{"compound": "rhombohedral graphite (carbon)", "system": "biaxially strained by -0.75% in the (0001) plane", "method": "GFN1-xTB (tight binding)", "minimum optical phonon frequency ω_min at the Γ point (imaginary modes negative) [cm-1]": 754.5}
{"compound": "RuNiSi4", "space_group": "R-3m", "system": "at 2.5 GPa", "method": "PBEsol", "unit cell dimension a [Å]": 3.840, "c-axis length [Å]": 19.31, "density ρ [g/cm³]": 5.496, "average distance from each atom to its closest neighbor [Å]": 2.339, "minimum first-shell coordination distance d_min of Ni [Å]": 2.313, "maximum distance from Ni to its first-shell neighbors [Å]": 2.352}
{"compound": "2H-indium(II) selenide", "space_group": "P63/mmc", "system": "at 2 GPa", "observed": "InSe (hexagonal, P63/mmc) at ambient pressure: density = 5.55 g/cm³; InSe (β, P63/mmc) at ambient pressure: a = 4, c = 16.62 Å (exfoliated flakes, X-ray diffraction)", "method": "PBE+D3(BJ)", "unit cell dimension a [Å]": 3.967, "c-axis length [Å]": 16.31, "density ρ [g/cm³]": 5.790, "average distance from each atom to its closest neighbor [Å]": 2.637}
{"compound": "AgNCO", "space_group": "R3m", "system": "using the NaNCO cell parameters", "method": "PBEsol", "electron effective mass [mₑ]": 0.68}
{"compound": "FeNi intermetallic", "space_group": "P-6m2", "observed": "Fe0.5Ni0.5 (alloy, Fm-3m): ordered moment = 2.6 μB (for Fe, neutron diffraction and magnetometry)", "method": "revTPSS", "density of states within about 0.2 eV of the Fermi energy [states/eV per atom]": 0.837, "⟨vF⟩ [10⁵ m/s]": 3.414, "spin polarization near the Fermi level [%]": -61.41, "largest on-site spin moment [Bohr magnetons]": 2.598}
{"compound": "K2AuFeH6 (potassium gold iron hydride)", "space_group": "P4/mmm", "method": "PBE", "remark": "doubtful", "c-axis length [Å]": 9.415, "⟨dNN⟩ (Au site, 4-fold coordination) [Å]": 1.825}
{"compound": "Ti2PtNiSi2 (titanium platinum nickel silicide)", "space_group": "Pmn21", "system": "biaxially strained by -1.5% in the (010) plane", "method": "BLYP", "volume [Å3/atom]": 14.6}
{"compound": "Co2Ni2GeSi3", "space_group": "Pm", "system": "+1.6% biaxial strain in the (001) plane", "method": "PBEsol", "density of states within about 0.2 eV of the Fermi energy [states/eV per atom]": 0.390}
{"compound": "LuN", "space_group": "Fm-3m", "system": "+0.8% biaxial strain in the (001) plane", "observed": "LuN (Fm-3m): highest zone-centre phonon = 273 cm⁻¹ (film, far-infrared FTIR)", "method": "PBEsol", "remark": "without LO-TO splitting", "highest Γ-point phonon frequency [cm-1]": 245}
{"compound": "Au3Ag2In2Bi3 intermetallic", "space_group": "C2/m", "system": "[100]–[010] shear strain: +3%", "method": "PET-OMat-S (machine-learned potential)", "elastic strain energy [meV atom⁻¹]": 0.673, "shearing stress (τ) [GPa]": 0.258}
{"compound": "W4Se5Te3", "space_group": "Cm", "system": "biaxially strained by +0.8% in the (100) plane", "method": "PBE+D3(BJ)", "volume [Å3/atom]": 21.9}
{"compound": "rhombohedral barium metatitanate", "observed": "BaTiO3 (P4mm): smallest direct gap = 3.05 eV (298 K, optical absorption)", "method": "HSE03", "calculated direct band gap [eV]": 4.282}
{"compound": "YAl3N4 (yttrium aluminum nitride)", "space_group": "P3m1", "system": "using the InAl3N4 cell parameters", "method": "PBEsol", "calculated band-gap energy [eV]": 2.32}
{"compound": "FeCo5Pd2 intermetallic", "space_group": "P3m1", "method": "r2SCAN", "magnetization M [μ_B/atom]": 1.54}
{"compound": "RbGaCuN2 (rubidium gallium copper nitride)", "space_group": "P-4m2", "system": "under uniaxial strain of +1% in the [001] direction", "method": "PBE", "volume [Å3/atom]": 18.4}
{"compound": "TiSSe", "system": "two-dimensional (2D) nanosheet", "method": "PBE", "remark": "doubtful", "WF [eV]": 5.44}